First-principles data

DFT-PBEsol gives Li<sub>4</sub>Mg (C2/m, #12) a unit-cell edge length a of 13.99 angstrom, a lattice parameter b of 4.939 angstrom, a c of 2.982 angstrom, a density of 0.856 g cm⁻³, an average nearest-neighbor distance of 2.872 angstrom and a ∠(a, c) of the conventional cell of 101.2 °.
DFT-PBEsol gives Gd-site Lu in CaCu5-type GdCo<sub>5</sub> (1 in 6) (remark: not the ground state) a unit-cell edge length a of 4.834 angstrom, a c of 3.903 angstrom, an average distance from the dopant site to its 18 nearest neighbors of 2.971 angstrom and a volume change per atom of -0.477 %.
DFT-PBEsol predicts that pyrophanite (manganese metatitanate) (R-3, #148) has a unit-cell edge length a of 5.078 angstrom and a c of 14.09 angstrom. Measurements on it find a = 5.14, c = 14.36 Å (E2_2 (ilmenite type)).
DFT-PBE gives Sc<sub>2</sub>TiSiO<sub>7</sub> (Cm, #8) a unit-cell edge length a of 6.465 angstrom, a lattice parameter b of 8.772 angstrom and a c of 5.002 angstrom.
PBE+D3(BJ) gives Se-site P in ScSbSeTe<sub>2</sub> (R3m, #160) (14.3% P) a unit-cell edge length a of 4.057 angstrom, a c of 29.07 angstrom, an average distance from the dopant site to its 3 nearest neighbors of 2.553 angstrom and a volume change per atom of -1.803 %.
DFT-PBEsol gives Se-site Bi in ordered ZnS<sub>0.5</sub>Se<sub>0.5</sub> (R3m, #160) (25% Bi) a unit-cell edge length a of 3.901 angstrom, a c of 19.71 angstrom, an average distance from the dopant site to its 4 nearest neighbors of 2.579 angstrom and a volume change per atom of 4.071 %.
DFT-PBEsol gives CoPtNi (P4/nmm, #129) a unit-cell edge length a of 2.628 angstrom and a c of 10.50 angstrom.
DFT-PBE gives CdAl2Se4 (Fd-3m) a unit-cell edge length a of 10.96 angstrom. In experiments on it, a = 10.77 Å (spinel, phase made at 4.5 GPa and 400 C).
DFT (LDA) gives As-site S in B<sub>2</sub>AsSb (R3m, #160) (25% S) a unit-cell edge length a of 3.526 angstrom, a c of 17.08 angstrom, an average distance from the dopant site to its 4 nearest neighbors of 2.128 angstrom and a volume change per atom of -0.698 %.
rev-vdW-DF2 predicts that TiCrCl<sub>6</sub> (R3, #146) has a unit-cell edge length a of 6.084 angstrom, a c of 17.17 angstrom, a density of 2.830 g cm⁻³, an average nearest-neighbor distance of 2.370 angstrom and an avg. interlayer spacing of 5.722 angstrom.
PBE+D3(BJ) predicts that HfPtSe<sub>3</sub>Te (P3m1, #156) has a unit-cell edge length a of 3.791 angstrom and a c of 11.40 angstrom.
DFT-PBEsol predicts that Zn<sub>2</sub>HfSnO<sub>6</sub> (P2<sub>1</sub>/c, #14) has a unit-cell edge length a of 5.306 angstrom, a lattice parameter b of 5.353 angstrom, a c of 9.433 angstrom, a density of 7.834 g cm⁻³, an average nearest-neighbor distance of 2.020 angstrom and a ∠(a, c) of the conventional cell of 124.0 °.
DFT-PBEsol gives MnFe3CoNi11 (P4/mmm) a unit-cell edge length a of 3.481 angstrom and a c of 14.05 angstrom.
DFT (LDA) predicts that Ba<sub>2</sub>PCl (R-3m, #166) has a unit-cell edge length a of 4.556 angstrom, a c of 21.88 angstrom, a density of 4.320 g cm⁻³, an average nearest-neighbor distance of 3.161 angstrom and a minimum interatomic distance of 3.120 angstrom. When it is measured, a = 4.63, c = 22.71 Å (anti-α-NaFeO2 type) and the density is 4.01 g/cm³ (anti-α-NaFeO2 type).
DFT-PBEsol predicts that AuSn<sub>2</sub> (Fm-3m, #225) has a unit-cell edge length a of 6.678 angstrom, a density of 9.689 g cm⁻³, an average nearest-neighbor distance of 2.892 angstrom and a minimum interatomic distance of 2.892 angstrom. When AuSn2 (ε, orthorhombic, Pbca) is measured, the density is 10.07 g/cm³.
DFT-r2SCAN predicts that Y substituting for Sc in ScTe (P63/mmc) (6.25% Y) has a unit-cell edge length a of 4.148 angstrom, a c of 13.83 angstrom, an average distance from the dopant site to its 6 nearest neighbors of 3.026 angstrom and a volume change per atom of 1.016 %.
DFT-PBE predicts that B-site N in TiB (titanium monoboride) (Pnma, #62) (1 in 16) has a unit-cell edge length a of 6.100 angstrom, a lattice parameter b of 3.028 angstrom, a c of 4.558 angstrom, an average distance from the dopant site to its 2 nearest neighbors of 1.750 angstrom and a volume change per atom of -1.248 %.
DFT-PBEsol predicts that Mo-site W (site 1 of 2) in AgBiMo<sub>2</sub>O<sub>8</sub> (I-4, #82) (1 in 4) has a unit-cell edge length a of 5.270 angstrom, a c of 11.38 angstrom, an average distance from the dopant site to its 4 nearest neighbors of 1.795 angstrom and a volume change per atom of 0.245 %.
DFT-PBEsol gives RuIr (R-3m) a unit-cell edge length a of 2.679 angstrom and a c of 13.20 angstrom.
DFT-PBE predicts that ZrTiCoSi<sub>2</sub> (I-4m2, #119) has a unit-cell edge length a of 3.802 angstrom, a c of 10.68 angstrom, a density of 5.467 g cm⁻³, an average nearest-neighbor distance of 2.484 angstrom and a minimum interatomic distance of 2.318 angstrom.
DFT-PBE predicts that Mg-site Na (10-fold site) in Mg<sub>3</sub>AsSb (Pm, #6) (1 in 18) has a unit-cell edge length a of 4.338 angstrom, a lattice parameter b of 4.695 angstrom, a c of 6.634 angstrom, an average distance from the dopant site to its 10 nearest neighbors of 3.073 angstrom and a volume change per atom of 0.198 %.
DFT-PBEsol predicts that Ni-site Co (6-fold site) in LaFeNi<sub>4</sub> (P-6m2, #187) (4.17% Co) has a unit-cell edge length a of 4.954 angstrom, a c of 3.919 angstrom, an average distance from the dopant site to its 6 nearest neighbors of 2.423 angstrom and a volume change per atom of -0.035 %.
DFT-PBE predicts that Sc-site Zr in C15 ScIr<sub>2</sub> (1 in 8) has a unit-cell edge length a of 7.408 angstrom, an average distance from the dopant site to its 16 nearest neighbors of 3.103 angstrom and a volume change per atom of 0.084 %.
DFT-PBE gives N-phase sodium metaniobate a unit-cell edge length a of 5.534 angstrom and a c of 13.90 angstrom. As measured, NaNbO3 (R3c) has a = 5.486, c = 13.73 Å (84 K, diffraction).
DFT-PBE gives CuPt-type In<sub>0.5</sub>Ga<sub>0.5</sub>P a unit-cell edge length a of 4.051 angstrom and a c of 19.92 angstrom.
DFT-PBE gives In<sub>2</sub>CS (R3m, #160) a unit-cell edge length a of 3.851 angstrom and a c of 20.16 angstrom.
DFT-PBEsol predicts that Sn<sub>4</sub>As<sub>3</sub> (R-3m, #166) has a unit-cell edge length a of 4.082 angstrom, a c of 35.90 angstrom, a density of 6.728 g cm⁻³, an average nearest-neighbor distance of 2.802 angstrom and a minimum interatomic distance of 2.763 angstrom. Measurements on Sn4As3 (R-3m) find a = 4.087, c = 36.045 Å (X-ray diffraction).
DFT-PBEsol predicts that B-site O in Co<sub>2</sub>B (dicobalt boride) (I4/mcm, #140) (1 in 8) has a unit-cell edge length a of 4.904 angstrom, a c of 4.243 angstrom, an average distance from the dopant site to its 10 nearest neighbors of 2.176 angstrom and a volume change per atom of 1.708 %.
DFT-r2SCAN predicts that R-diniobium pentoxide (C2/m, #12) has a unit-cell edge length a of 12.90 angstrom, a lattice parameter b of 3.823 angstrom, a c of 3.976 angstrom, a density of 4.501 g cm⁻³, an average nearest-neighbor distance of 1.857 angstrom and a ∠(a, c) of the conventional cell of 90.71 °. In the lab, Nb2O5 (phase not stated) shows a density of 4.47 g/cm³.
DFT-PBEsol gives ordered Hf<sub>0.5</sub>Zr<sub>0.5</sub> (R-3m, #166) a unit-cell edge length a of 3.140 angstrom, a c of 15.37 angstrom, a density of 10.24 g cm⁻³, an average nearest-neighbor distance of 3.138 angstrom and a minimum interatomic distance of 3.138 angstrom.
DFT-r2SCAN predicts that N-site P (site 1 of 2) in Hf<sub>4</sub>CN<sub>3</sub> (R-3m, #166) (1 in 12) has a unit-cell edge length a of 3.246 angstrom, a c of 31.87 angstrom, an average distance from the dopant site to its 6 nearest neighbors of 2.440 angstrom and a volume change per atom of 3.303 %.
DFT-PBEsol predicts that Sb substituting for Mg (next to 1 S and 3 Se) in Mg3SSeTe (P3m1) (1 in 12) has a unit-cell edge length a of 4.274 angstrom, a c of 10.50 angstrom, an average distance from the dopant site to its 4 nearest neighbors of 2.843 angstrom and a volume change per atom of 1.970 %.